{"formula": "trigonal tellurium", "sg": "No. 152", "observed": "density 6.24 g/cm³ (hexagonal-rhombohedral, 293 K), cohesive energy 196.7 kJ/mol (standard enthalpy of atomisation)", "xc": "r2SCAN+rVV10", "density [g/cm³]": 6.19, "ΔE vs. competing phases [meV per atom]": -2, "cohesive energy Ec [eV per atom]": 2.51}
{"formula": "Ir2MoO7", "sg": "No. 14", "xc": "r2SCAN+rVV10", "cell volume per atom [Å³ per atom]": 11.0}
{"formula": "BiOsWO7", "sg": "No. 4", "xc": "HSE06 hybrid DFT", "formation energy from the elements [eV per atom]": -1.31}
{"formula": "LiBeAs", "sg": "No. 129", "xc": "r2SCAN meta-GGA", "bulk modulus [GPa]": 57}
{"formula": "NiInGe", "sg": "No. 62", "xc": "the learned potential PET-OMATPES, at its own relaxed structure and not DFT's", "volume V after geometry optimisation with a machine-learned force field [Å³ per atom]": 16.69, "formation energy from a machine learning potential at its own optimized geometries [eV per atom]": -0.130, "ΔE_MLIP vs. competing phases (all phases MLIP-relaxed) [meV per atom]": 44}
{"formula": "CdAlGeAs3", "sg": "No. 5", "xc": "r2SCAN+rVV10", "calculated smallest direct band-gap energy Eg,dir [eV]": 0.75}
{"formula": "Fe15Pd", "sg": "No. 221", "xc": "r2SCAN meta-GGA", "formation energy from the elements [eV per atom]": -0.02}
{"formula": "NaScGaZr2N5", "sg": "R3m", "xc": "r2SCAN meta-GGA", "cell volume per atom [Å³ per atom]": 12.4}
{"formula": "Ag2HgMoS4", "sg": "No. 121", "xc": "HSE06 hybrid DFT", "calculated energy band gap [eV]": 0.00}
{"formula": "Sr2Y2Se5", "sg": "No. 58", "xc": "r2SCAN+rVV10", "magnetic moment [μ_B/atom]": 0.00}
{"formula": "Ba8Mo8O23", "sg": "No. 139", "xc": "r2SCAN meta-GGA", "bulk modulus [GPa]": 166}
{"formula": "Nb4CrC4", "sg": "I4/m", "case": "(100) surface, no spin", "xc": "GGA-PBEsol", "surface energy [J m-2]": 2.71}
{"formula": "ScTa3", "sg": "No. 6", "xc": "r2SCAN meta-GGA", "magnetic moment [μ_B/atom]": 0.00}
{"formula": "KSr7Ta2V6O24", "sg": "No. 166", "xc": "GGA-PBEsol", "bulk modulus [GPa]": 190}
{"formula": "TeSe2(310) surface", "sg": "No. 5", "xc": "r2SCAN+rVV10", "surface energy [J m-2]": 0.26}
{"formula": "CsCu3TiSe4", "sg": "No. 11", "xc": "HSEsol", "calculated smallest direct band-gap energy Eg,dir [eV]": 2.51, "calculated SOC-corrected band gap [eV]": 2.25, "density [g/cm³]": 5.23, "ΔE vs. competing phases [meV per atom]": -11}
{"formula": "orthorhombic tantalum(V) nitride", "observed": "volume 12.73 Å³/atom (diffraction)", "xc": "HSE06 hybrid DFT", "cell volume per atom [Å³ per atom]": 12.7}
{"formula": "Li3S2", "sg": "No. 148", "xc": "r2SCAN meta-GGA", "density [g/cm³]": 1.67, "ΔE vs. competing phases [meV per atom]": 119, "cohesive energy Ec [eV per atom]": 3.36}
{"formula": "Mn6RuSn", "sg": "No. 83", "xc": "r2SCAN meta-GGA", "cell volume per atom [Å³ per atom]": 15.1}
{"formula": "Re2FeB", "sg": "No. 194", "xc": "r2SCAN meta-GGA", "density [g/cm³]": 15.02, "ΔE vs. competing phases [meV per atom]": 192, "cohesive energy Ec [eV per atom]": 6.50, "total density of states (TDOS) at EF [per eV per atom]": 0.48}
{"formula": "NaLiLu2(NO3)8", "sg": "No. 1", "xc": "HSE06 hybrid DFT", "formation energy from the elements [eV per atom]": -0.93}
{"formula": "SrMg5Ge3", "sg": "No. 129", "xc": "r2SCAN meta-GGA", "calculated energy band gap [eV]": 0.00}
{"formula": "MnFeF5(001) surface", "sg": "No. 14", "xc": "r2SCAN+U", "surface energy [J m-2]": 0.47}
{"formula": "Y2Ni2O5", "sg": "Pna21", "xc": "r2SCAN+U", "cell volume per atom [Å³ per atom]": 13.0}